Calculated properties

Formula; Symmetry; Case; Method; Remark; Result; observed
C15 NbCo₂; Fd3̄m, No. 227; -; DFT (PBEsol); -; DOS near E_F (about ±0.4 eV) 1.523 states/eV per atom; -
tetragonal Ti₂Ta₂GeSi; P4mm, No. 99; -; SevenNet-l3i5 (machine-learned potential); -; K_0 188 GPa; -
NiAgIn4; P4/nbm; 1 + 1 superlattice; DFT (PBEsol); -; E_form -0.08 eV per atom; -
monoclinic Zr₂Ti₂TeSSe₆; Pm, No. 6; 2:2 superlattice; r2SCAN+D3(BJ); -; "density 5.153 g/cm^3; mean NN distance 2.601 angstrom; unit-cell parameter a 6.373 angstrom; b lattice parameter 3.677 angstrom; c-axis lattice parameter 25.08 angstrom; lattice parameter β (conventional cell) 90.00 deg"; -
tetragonal MgTaPtAu; P4mm, No. 99; 1:1 superlattice; OFR2; -; E_form -0.50 eV per atom; -
CrFePt2; Pmm2; -; MACE-MPA-0 (machine-learned potential); not the ground state; average volume per atom 14.1 Å³ per atom; -
tetragonal Nb₂CrIr; P4/mmm, No. 123; -; DFT (PBEsol); -; DOS near E_F (about ±0.4 eV) 0.743 states/eV per atom; -
NaTaO3; R3c; -; GW (G0W0@PBE); -; computed band-gap energy 4.25 eV; NaTaO3 (orthorhombic perovskite, Pnma): band gap = 4.0 eV
tetragonal TiNb₂Cd; P4₂/mmc, No. 131; -; HISS; -; DOS near E_F (about ±0.4 eV) 0.870 states/eV per atom; -
tetragonal RbBrF; I4/mmm, No. 139; -; DFT (r2SCAN); -; E_form -2.03 eV per atom; -
MgAsP; C222; 2 + 2 superlattice; hybrid DFT (HSE06); -; computed band-gap energy 1.77 eV; -
monoclinic Hf₂ZrTiN₂; P2/m, No. 10; 2:2 superlattice; SG4; -; DOS near E_F (about ±0.4 eV) 0.758 states/eV per atom; -
layered hexagonal MgMoN₂; -; -; DFT (r2SCAN); -; average volume per atom 9.6 Å³ per atom; volume = 9.68 Å³/atom (298 K, diffraction)
monoclinic Zr₂MoWSe₈; Pm, No. 6; 1:1 superlattice; GFN1-xTB (tight binding); doubtful: it relaxed to a cell whose proportions differ from the given one's by over 8%; DOS near E_F (about ±0.4 eV) 0.641 states/eV per atom; -
Sr3Ca3Zn2; Pmma; 2 + 2 superlattice; BEEF-vdW; doubtful: it includes the strain energy of another functional's geometry; E_form -0.11 eV per atom; -
LiHg2InS4; I-4; -; rSCAN; -; E_form -0.67 eV per atom; -